DFT results

* BaPbZr₂O₆ [Pmm2], +1% biaxial strain in the (001) plane: DFT-PBE volume 15 Å³ per atom
* Pd₂Au₃In₂Ge₃ [P2/m]: PET-OMat-S (machine-learned potential) volume 20 Å³ per atom
* TaGeSi [P4mm]: MACE-MPA-0 (machine-learned potential) volume 16 Å³ per atom
* alpha-quartz-type carbon dioxide, at 9 GPa: optB88-vdW volume 7 Å³ per atom; vs experimental value: CO2 (Pa-3) at ambient pressure: volume = 14.82 Å³/atom (150 K, diffraction)